DFT results

Task: estimate the MACE-MPA-0 (machine-learned potential) result for ScTiO in P4/nmm.
Answer: compression modulus 121 GPa

Task: estimate the PET-OMAD-S (machine-learned potential) result for Ta2AlC MAX phase in P63/mmc (-1.2% biaxial strain in the (10-10) plane).
Answer: volume 13.9 A^3/atom

Q: What does HSE06+D3 give for PS in C2/c (at 2 GPa)?
A: The volume is 21.1 A^3/atom.
Experiment gives PS (C2/c) at ambient pressure a volume of 23.57 Å³/atom (diffraction).

Q: What does PET-OMAD-S (machine-learned potential) give for Mg3BeN2O in P4/mmm?
A: The volume is 10.3 A^3/atom.

Task: estimate the MACE-MPA-0 (machine-learned potential) result for LaZrAs2 in R-3m.
Answer: enthalpy of formation -1.34 eV per atom

Task: estimate the PET-OMAD-S (machine-learned potential) result for Mg2AgAlS4 in I-42m.
Answer: volume 21.6 A^3/atom

Q: What does HSE06 hybrid DFT give for CdZn3SiO6 in R3m?
A: The volume is 11.4 A^3/atom.

Task: estimate the PET-OMat-S (machine-learned potential) result for cubic lanthanum oxyfluoride in F-43m.
Answer: volume 16.0 A^3/atom
Experimentally, LaOF (R-3m) has a volume of 15.96 Å³/atom (diffraction).

Task: estimate the r2SCAN meta-GGA result for indium sulfide in Fddd.
Answer: volume 23.1 A^3/atom
In the lab, In2S3 (R-3c) shows a volume of 21.83 Å³/atom (diffraction).

Q: What does MACE-MPA-0 (machine-learned potential) give for V2MoO8 in Cmm2 (uniaxially strained by +2% along [100])?
A: The volume is 14.2 A^3/atom.
Experiment gives unstrained V2MoO8 (Cmm2) a volume of 13.18 Å³/atom (diffraction).

Q: What does vdW-DF2 give for RbLiBr2 in Immm (-0.75% uniaxial strain along [100])?
A: The volume is 32.8 A^3/atom.
When unstrained RbLiBr2 (Cmcm) is measured, the volume is 31.56 Å³/atom (diffraction).

Q: What does HSE06 hybrid DFT give for hcp titanium (uniaxially strained by -1% along [11-20])?
A: The calculated electronic band gap is 0.00 eV.
In experiments on unstrained Ti (P63/mmc), the band gap is 0 eV (a metal, no gap).